Computed values

crystal, space group, functional, remark, net magnetization [μB/atom], observed
C15 NbCo₂, -, rev-vdW-DF2, -, 0.00, -
B2 HfRu, Pm3̄m, vdW-DF2, -, 0.00, -
tetragonal Na₂MnGe₂Se₆, I4/mcm, revPBE+D3, D3 may have made this false; in its own antiferromagnetic order, 0.00, -
Tb₃Fe₅O₁₂ garnet, -, PBE+D3, 4f moments left out, 0.25, "saturation moment per atom 0.91 μB (garnet, 0 K)"
cubic Mn₃Si, Fm3̄m, optB86b-vdW, in its own antiferromagnetic order, 0.00, -
full-Heusler Co₂FeGe, -, r2SCAN0, -, 1.50, "saturation moment per atom 1.498 μB (polycrystal, saturation magnetization)"
CeRhAs, Pnma, GGA-PBE, -, 0.00, -
UAs2, P4/nmm, r2SCAN0, in its own antiferromagnetic order, 0.00, -
tetragonal Ni₃P, I4̄, revTPSS, -, 0.00, -
cubic VO, -, PBE+D3, in its own antiferromagnetic order, 0.00, -
YIG (Y₃Fe₅O₁₂), -, revPBE+D3, -, 0.25, saturation moment per atom 0.251 μB (garnet)
B1 YbAs, -, HSE, -, 0.33, -
orthorhombic EuGa₂Se₄, Fddd, r²SCAN, -, 0.00, -
B19 TiPt, Pmma, r2SCAN+rVV10, in its own antiferromagnetic order, 0.00, -
MnSiO₃ clinopyroxene, -, HSEsol, in its own antiferromagnetic order, 0.00, -
TiB, Pnma, MS2, -, 0.00, -
orthorhombic LuFeO3, Pnma, B3LYP, in its own antiferromagnetic order, 0.00, "saturation moment per atom 0.0108 μB (orthoferrite, in a saturating field, weak ferromagnetic moment of canted antiferromagnet)"
hexagonal UB₂, P6/mmm, r²SCAN, -, 0.40, -
rhombohedral CrF₃, R3̄c, r2SCAN0, in its own antiferromagnetic order, 0.00, -
orthorhombic TiOBr, Pmmn, r2SCANh, in its own antiferromagnetic order, 0.00, -
rock-salt NbC, -, GGA-PBEsol, -, 0.00, -
fluorite-type LaH2, Fm-3m, AM05, -, 0.00, -
CrSi, P213, r2SCANh, -, 0.27, -
C15 HfV2, Fd-3m, AM05, -, 0.00, -